Within r2SCAN+rVV10, Os₂NaO₄ (space group #2) is found to have a theoretical smallest direct band-gap energy Eg,dir of 0.50 eV.
BiMg₄RbAs₂ (space group #123) was studied in DFT-r2SCAN, where its enthalpy of formation equals -0.65 eV atom⁻¹.
YHfF7 (space group Ama2) was studied in DFT-r2SCAN, where its mass density equals 5.20 g/cm³, its E_hull (compound itself excluded from the hull) equals 14 meV per atom and its cohesion energy equals 6.09 eV atom⁻¹.
Within DFT-r2SCAN, Ru₃Cr₃La₄O₁₈ (space group #147) is found to have an E_hull (compound itself excluded from the hull) of 56 meV per atom.
BiLa₂I₂ (space group #164) was studied in r2SCAN+rVV10, where its theoretical band-gap energy equals 0.00 eV.
Within a fit to the RPA's screening (on r2SCAN's bands), greenockite (CdS) is found to have an inverse screening radius of 1.24 Å⁻¹.
Within DD-r2SCANH with spin-orbit coupling, ZnP₂O₆ (space group #5) is found to have a difference between the lowest direct and fundamental band gaps (E_dir − Eg) in DD-r2SCANH of 0.25 eV.
Within DFT-HSE06, GaKO₂ (space group #46) is found to have a theoretical band-gap energy of 4.67 eV.
Within DFT-HSE06, HfAg₂S₃ (space group #15) is found to have a theoretical band-gap energy of 1.25 eV.
Within r2SCAN+rVV10 with independent particles and HSE06's gap, LaCs₂IO₆ (space group #225) (gap: HSE06, wavelength: 589, thickness: 500) is found to have a high-frequency dielectric constant ε∞ in the independent-particle approximation of 3.75.
Within AFQMC on cohesion (against r2SCAN), CdSb₂O₆ (space group #162) is found to have an auxiliary-field quantum Monte Carlo correction to the cohesive energy of -0.02 eV atom⁻¹.
Within r2SCAN+rVV10, BaAg2Hg2S4 (space group P-1) is found to have a net magnetization of 0.00 Bohr magnetons per atom.
Within r2SCAN+U+rVV10, CrCs₂GeCl₆ (space group #139) is found to have a site magnetic moment (max.) of 3.47 μ_B, a spontaneous magnetization of 0.00 T and a ferromagnetic stabilization energy relative to the lowest competing magnetic order of -1 meV per magnetic atom.
Within DFT-r2SCAN, Co₇Ge (space group #187) is found to have an enthalpy of formation of 0.04 eV atom⁻¹.
Within r2SCAN+rVV10, U₂K₂O₇ (space group #11) is found to have a theoretical band-gap energy of 2.01 eV.
ordered Cs₀.₅Na₀.₅LaO₂ (space group #6) was studied in r2SCAN+rVV10, where its net magnetization equals 0.00 Bohr magnetons per atom.
RbAsO₂ (space group #57) was studied in r2SCAN+rVV10, where its enthalpy of formation equals -1.68 eV atom⁻¹.
Within r2SCAN+U, V₂F₇ (space group #15) is found to have a mass density of 3.02 g/cm³.
Experiment gives Mn3N2 (I4/mmm) an ordered moment of 3.4 μB (for Mn, 11 K, neutron powder diffraction). Within DFT-r2SCAN, Mn₃N₂ (space group #167) is found to have a site magnetic moment (max.) of 3.35 μ_B, a spontaneous magnetization of 0.00 T, an unsigned degree of spin polarisation at EF of 0.0 % and a ferromagnetic stabilization energy relative to the lowest competing magnetic order of -386 meV per magnetic atom.
Within r2SCAN+rVV10, SnZnEu (space group #44) is found to have a site magnetic moment (max.) of 6.81 μ_B, a spontaneous magnetization of 0.00 T, an unsigned degree of spin polarisation at EF of 0.0 % and a ferromagnetic stabilization energy relative to the lowest competing magnetic order of -7 meV per magnetic atom.
HAsOI₂ (space group #2) was studied in r2SCAN+D4, where its enthalpy of formation equals -0.58 eV atom⁻¹.
Within PBEsol+DMFT at 600 K with U = 5.7 eV and a fixed double counting, MnTaB₃ (space group #63) (u: 5.7, double counting: fixed, kelvin: 600) is found to have a DMFT magnetic-ion character of the band-edge states (lesser of the two edge values, 0 if there is no gap or a broad band defines it) of 0.0 %.
MgNiBi (space group Pnma) was studied in DFT-r2SCAN, where its theoretical band-gap energy equals 0.00 eV.
GaNaH₈ (space group #20) was studied in DFT-r2SCAN, where its mean atomic volume equals 14.1 Å^3/atom.